Calculated properties

formula & symmetry & case & method & remark & result & experimental value \\
\hline
intermetallic NbPt5Zn2 & I4/mmm, tetragonal & (001) in-plane biaxial strain of -2% & r²SCAN & - & strain component in the direction normal to (001) 2.615 % & - \\
Mg3Y3RhCuZn & P-62c, hexagonal & sheared by +1.12% between the [1-100] and [11-20] axes & PET-MAD-S 1.6 (machine-learned potential) & - & E(ε) − E(0) 0.245 meV atom⁻¹; tangential stress 0.311 GPa & - \\
ordered Ba0.5Sr0.5O2 & C2/m, monoclinic & external pressure of 8 GPa & SevenNet-0 (machine-learned potential) & - & average volume per atom 14.6 A^3/atom & - \\
2H-ZnS & - & +3% equibiaxial strain in (11-20), other strain components zero & GGA-PBEsol & without LO-TO splitting & ω_max(Γ) 307 cm⁻¹ & unstrained ZnS (F-43m): highest zone-centre phonon = 278 cm⁻¹ (at 16 K, by Raman scattering) \\
Ga2AlB2P5 & R3m, rhombohedral & +2% strain along the [0001] axis, no transverse cell relaxation & HSE & - & theoretical energy gap 1.44 eV & - \\
BaAsP2 & P-1, triclinic & - & GGA-PBEsol & - & Debye temperature ΘD from the average sound velocity 260.8 K & - \\
rock-salt RbF & Fm-3m, cubic & -2% strain applied along the [110] axis & GGA-PBEsol & - & E(ε) − E(0) 0.887 meV atom⁻¹; longitudinal stress in uniaxial tension (+) or compression (−) -0.655 GPa & - \\
cesium manganese fluoride Cs2MnF4 & I4/mmm, tetragonal & - & LMBJ & not the ground state; doubtful & CBM effective mass 1.81 m_e & - \\
intermetallic MnPtNi2 & P4/mmm, tetragonal & constrained to the MnPtPd2 lattice & PBEsol+SOC & - & average DOS within approximately ±0.2 eV of the Fermi level 0.991 states/eV per atom; largest local magnetic moment (spin contribution) 3.640 Bohr magnetons; maximum absolute site-resolved orbital moment m_orb 0.043 Bohr magnetons & - \\
Cu2C3S3 & P-1, triclinic & external pressure of 12 GPa & DFT-LDA & - & average DOS within approximately ±0.4 eV of the Fermi level 0.282 states/eV per atom & - \\
Ti3SbO2 & P-3m1, trigonal & external pressure of 3 GPa & HISS & - & theoretical energy gap 0.00 eV & - \\
NbMo2S4Se2 & P3m1, trigonal & - & DFT-LDA & doubtful: it includes the strain energy of another functional's geometry & formation energy -0.97 eV/atom & - \\
half-Heusler TiPtGe & F-43m & - & PET-MAD-S 1.6 (machine-learned potential) & - & average volume per atom 17.5 A^3/atom & - \\
ordered Hf0.75Zr0.25O2 & Amm2, orthorhombic & +3% equibiaxial strain in (001), other strain components zero & r²SCAN & - & lowest zone-centre optic mode frequency (negative when imaginary) -77.89 cm⁻¹; ε∞ (isotropic average) 4.833; n∞ (orientational average) 2.199 & - \\
C10H8Cl2CuI2N2 & P-1, triclinic & - & HSE06+D3(BJ) & - & theoretical energy gap 2.98 eV & - \\
manganese cobalt telluride MnCo4Te6 & R-3, rhombohedral & (0001) in-plane biaxial strain of -3% & GGA-PBEsol & not the ground state & magnetization M 0.27 μ_B/atom & - \\